Crystal	Space group	Case	Theory	Remark	Result	measured
EuBrI	Pnma	neutral Br vacancy, 24-atom cell	HISS	doubtful	calculated widest band gap in the vicinity of the Fermi level 2.668 eV	-
BeZnGe2N4	I-4	Pb substituting for Ge (site 2 of 2), 1 in 10	DD-r2SCANH	-	calculated widest band gap in the vicinity of the Fermi level 3.594 eV; calculated gap between the highest occupied and lowest unoccupied levels 3.594 eV	-
KP2BiSe6	P21	neutral Se-on-Bi antisite, 40-atom cell	HSEsol	-	calculated widest band gap in the vicinity of the Fermi level 1.284 eV; calculated gap between the highest occupied and lowest unoccupied levels 0.973 eV; total spin magnetic moment of the cell 1 μ_B; largest single-site spin moment (m_max) 0.291 μ_B	-
AgNCO	Cmcm, No. 63	neutral vacancy on the nitrogen sublattice, calculated in a cell of 32 atoms	HSE06+D3(BJ)	-	calculated widest band gap in the vicinity of the Fermi level 2.118 eV; calculated gap between the highest occupied and lowest unoccupied levels 0.778 eV; total spin magnetic moment of the cell 1 μ_B; largest single-site spin moment (m_max) 0.201 μ_B	undoped AgNCO (Cmcm): optical gap 4.0 eV (optical)
Sn2Sr3O7	Cmcm, No. 63	-	DFT-LDA	-	calculated widest band gap in the vicinity of the Fermi level 2.470 eV; calculated gap between the highest occupied and lowest unoccupied levels 2.470 eV	-
wurtzite-derived ZnSiN2	-	nickel at the zinc position, 1 of 8 replaced	HISS	-	calculated widest band gap in the vicinity of the Fermi level 4.668 eV; calculated gap between the highest occupied and lowest unoccupied levels 4.668 eV; total spin magnetic moment of the cell 2 μ_B; largest single-site spin moment (m_max) 1.697 μ_B	-
LiOH	P4/nmm, No. 129	-	HSE06+D3(BJ)	-	calculated widest band gap in the vicinity of the Fermi level 6.217 eV; calculated gap between the highest occupied and lowest unoccupied levels 6.217 eV	-
BeP2	P2_1/c, No. 14	neutral beryllium on the phosphorus site (site 2 of 4), calculated in a cell of 24 atoms	HSE06 hybrid DFT	doubtful: a hybrid seldom loses a moment, so this one has probably kept a false state from its start	calculated widest band gap in the vicinity of the Fermi level 0.280 eV; calculated gap between the highest occupied and lowest unoccupied levels 0.000 eV; total spin magnetic moment of the cell 0.000 μ_B; largest single-site spin moment (m_max) 0.000 μ_B	-
Ag2SiS3	P2_1/c, No. 14	-	HSE06 hybrid DFT	-	calculated widest band gap in the vicinity of the Fermi level 2.540 eV; calculated gap between the highest occupied and lowest unoccupied levels 2.540 eV	-
Rb2OsF2Cl4	C2/m	neutral Rb interstitial, 36-atom cell	r2SCAN meta-GGA	-	calculated widest band gap in the vicinity of the Fermi level 0.962 eV; calculated gap between the highest occupied and lowest unoccupied levels 0.000 eV	-
ordered LaTa0.5Nb0.5O4	P2, No. 3	zirconium at the lanthanum position (site 1 of 2), 1 of 4 replaced	WC	-	calculated widest band gap in the vicinity of the Fermi level 3.059 eV; calculated gap between the highest occupied and lowest unoccupied levels 0.040 eV	-
Al2Mg3GeO8	Cm, No. 8	-	HSE06 hybrid DFT	-	calculated widest band gap in the vicinity of the Fermi level 4.698 eV; calculated gap between the highest occupied and lowest unoccupied levels 4.698 eV	-
ordered Ga0.2Al0.8As0.4Sb0.6	P1, No. 1	-	r2SCAN meta-GGA	-	calculated widest band gap in the vicinity of the Fermi level 1.082 eV; calculated gap between the highest occupied and lowest unoccupied levels 1.082 eV	-
Cd5MgS6	P3m1, No. 156	neutral cadmium on the magnesium site, calculated in a cell of 48 atoms	HSE06 hybrid DFT	-	calculated widest band gap in the vicinity of the Fermi level 2.368 eV; calculated gap between the highest occupied and lowest unoccupied levels 2.368 eV	-
Al6PAs3Sb2	Pm, No. 6	neutral vacancy on the antimony sublattice (site 1 of 2), calculated in a cell of 24 atoms	HSE06 hybrid DFT	-	calculated widest band gap in the vicinity of the Fermi level 0.270 eV; calculated gap between the highest occupied and lowest unoccupied levels 0.000 eV	-
SiO2	P1, No. 1	fluorine at the oxygen position (site 7 of 8), 1 of 16 replaced	DFT (PBEsol)	-	calculated widest band gap in the vicinity of the Fermi level 2.748 eV; calculated gap between the highest occupied and lowest unoccupied levels 1.571 eV	undoped SiO2 (quartz, P3121): band gap 9.0 eV (approximate)